First-principles data

With PBEsol, we obtain for rhombohedral Y2LuAlO6 in R-3 (-1% biaxial strain parallel to (10-10)) (remark: without LO-TO splitting) a highest Γ-point phonon frequency of 694 cm-1.

With r²SCAN, we obtain for monoclinic Sr2RuHgO6 in C2/m (remark: without LO-TO splitting) a highest Γ-point phonon frequency of 659 cm-1.

Calculations on monoclinic Ag2HgSiOTe3 in Cm with r²SCAN (remark: without LO-TO splitting) yield a highest Γ-point phonon frequency of 981 cm-1.

With HSE06, we obtain for AgSr2LaSe4 in P2/m (remark: without LO-TO splitting) a highest Γ-point phonon frequency of 175 cm-1.

With PET-MAD-S 1.6 (machine-learned potential), we obtain for monoclinic La6Te4SO in C2/m (remark: without LO-TO splitting) a highest Γ-point phonon frequency of 241 cm-1.

Calculations on rhombohedral Ag3TiF7 in R3m with PET-MAD-S 1.6 (machine-learned potential) (remark: without LO-TO splitting) yield a highest Γ-point phonon frequency of 544 cm-1.

Experimentally, Zn2GeO4 (R-3) has a highest zone-centre phonon of 802 cm⁻¹ (micro-Raman). With r2SCAN+D3(BJ)-ATM, we obtain for tetragonal zinc orthogermanate in I-42m (remark: without LO-TO splitting) a highest Γ-point phonon frequency of 760 cm-1.

Calculations on Zr2ZnGa5 in Cmmm with r²SCAN (remark: without LO-TO splitting) yield a highest Γ-point phonon frequency of 252 cm-1.

Calculations on orthorhombic PbSiGe2 in Pmm2 with PBEsol (remark: without LO-TO splitting) yield a highest Γ-point phonon frequency of 338 cm-1.

With PBEsol, we obtain for BaLaNi2Bi2 in P-3m1 (remark: without LO-TO splitting) a highest Γ-point phonon frequency of 189 cm-1.

Calculations on RbKSb2S4 in C2 (+0.8% biaxial strain in the (001) plane) with r²SCAN (remark: without LO-TO splitting) yield a highest Γ-point phonon frequency of 338 cm-1.

With LDA, we obtain for Sn3S2Se4 in P-3m1 (+1.5% biaxial strain in the (0001) plane) (remark: doubtful: it relaxed to a cell whose proportions differ from the given one's by over 8%; without LO-TO splitting) a highest Γ-point phonon frequency of 305 cm-1.